- ZnTm [Pm-3m]: r2SCAN0 average volume per atom 21.5 Å³ per atom; vs expt.: volume = 21.70 Å³/atom (diffraction)
- CaWO4 [I41/a]: MS2 bulk elastic modulus 82 GPa; vs expt.: bulk modulus = 78 GPa
- CaF2 [Fm-3m]: SCAN formation enthalpy -4.27 eV/atom; vs expt.: formation enthalpy = -4.2469 eV/atom (fluorite, 298 K)
- cotunnite (PbCl2) [Pnma]: PET-MAD (a learned potential that was trained on r2SCAN), at its own relaxed structure and not DFT's formation enthalpy -1.41 eV/atom; vs expt.: formation enthalpy = -359.1 kJ/mol (C23, 298 K)
- VAgRb2S4 [Fddd], geometry from r2SCAN plus rVV10 nonlocal correlation: G₀W₀@r2SCAN calculated minimum direct band gap 2.89 eV
- SrGa2O4 [P21/c]: HSE06+D3 lattice parameter a 8.280 Å, cell length b 8.924 Å, c 10.646 Å, unit cell parameter beta 94.14 degrees
- MgTe2O5 [Pbcn]: revPBE+D3 lattice parameter a 7.281 Å, cell length b 10.679 Å, c 5.983 Å; vs expt.: a = 7.239, b = 10.658, c = 5.988 Å (295 K, diffraction, on the paper's own axes)
- Gd211 (BaGd2CuO5) [Pnma]: RPBE lattice parameter a 12.479 Å, cell length b 5.812 Å, c 7.444 Å; vs expt.: a = 12.321, b = 5.724, c = 7.226 Å (diffraction, on the paper's own axes)
- rock-salt BaO [Fm-3m]: r2SCAN0 lattice parameter a 5.521 Å; vs expt.: a = 5.539 Å (NaCl type, 298 K)
- half-Heusler NiMnSb: vdW-DF-cx average volume per atom 16.6 Å³ per atom; vs expt.: volume = 17.29 Å³/atom (diffraction)
- Cu3KS2 [C2/m]: vdW-DF-cx average volume per atom 17.4 Å³ per atom; vs expt.: volume = 18.23 Å³/atom (diffraction)
- MnGeP2 [I-42d]: r2SCAN+rVV10 (remark: in its own antiferromagnetic order) magnetization M 0.00 μB/atom